Computed values

rigid-ion Morse (force field) gives tetragonal ZrO₂ (external pressure of 5 GPa) (remark: doubtful: this method may have relaxed the cell to another structure than the given one) a mean atomic volume of 10.8 Å3/atom. As measured, ZrO2 (P42/nmc) at ambient pressure has a volume of 11.16 Å³/atom (diffraction).
GGA-PBE gives NaCl-type LaS a mean atomic volume of 25.4 Å3/atom. Experimentally, it has a volume of 25.08 Å³/atom (diffraction).